monoclinic aluminum tantalate [C2/c, #15] by DFT-PBEsol => average volume per atom 9.4 Å³ per atom; vs lab value: AlTaO4 (C2/m): volume = 11.73 Å³/atom (diffraction)
cubic SrNbO3 by DFT-PBEsol => average volume per atom 13.0 Å³ per atom; vs lab value: SrNbO3 (Pnma): volume = 13.07 Å³/atom (diffraction)
hexagonal AuCoAs [P-62m, #189], at 7.5 GPa by SevenNet-0 (machine-learned potential) => average volume per atom 14.6 Å³ per atom
monoclinic selenium [C2/m, #12], at 1 GPa by PBE+D3(BJ) => average volume per atom 21.6 Å³ per atom; vs lab value: Se (P21/c) at ambient pressure: volume = 29.25 Å³/atom (150 K, diffraction)
monoclinic W2Mo2Ru3Rh [Pm, #6], under uniaxial strain of -3.6% in the [100] direction by DFT-PBEsol => average volume per atom 14.3 Å³ per atom
fluorite-type nickel disilicide by DFT (LDA) => average volume per atom 12.8 Å³ per atom; vs lab value: volume = 13.17 Å³/atom (diffraction)
HgZnSe2 [P3m1], -2% uniaxial strain along [0001] by DFT-PBE => average volume per atom 27.4 Å³ per atom
trigonal ordered K0.5Na0.5Cl [P-3m1, #164], (0001) plane strained biaxially by +1.5% by DFT-PBE => average volume per atom 28.1 Å³ per atom
cubic TaGe [F-43m, #216] by DFT-PBE => average volume per atom 25.1 Å³ per atom
monoclinic Ge3HfO8 [P2/m, #10] by SevenNet-0 (machine-learned potential) => average volume per atom 10.5 Å³ per atom
trigonal Sn2GeSeTe2 [P-3m1, #164], (0001) plane strained biaxially by +0.8% by DFT-PBEsol => average volume per atom 27.7 Å³ per atom
trigonal TiCrAlC [P3m1, #156] by DFT-PBEsol => average volume per atom 12.1 Å³ per atom
rhombohedral Ti3Nb2N5 [R-3m, #166] by DFT-r2SCAN => average volume per atom 10.0 Å³ per atom
orthorhombic yttrium chromite [Pnma, #62], (001) plane strained biaxially by -0.5% by DFT-PBE (remark: not the ground state) => average volume per atom 11.1 Å³ per atom
SnSi2CGe2 [P3m1] by rev-vdW-DF2 => average volume per atom 18.3 Å³ per atom
trigonal ordered Ge1.5Si0.5C [P3m1, #156] by rev-vdW-DF2 => average volume per atom 15.5 Å³ per atom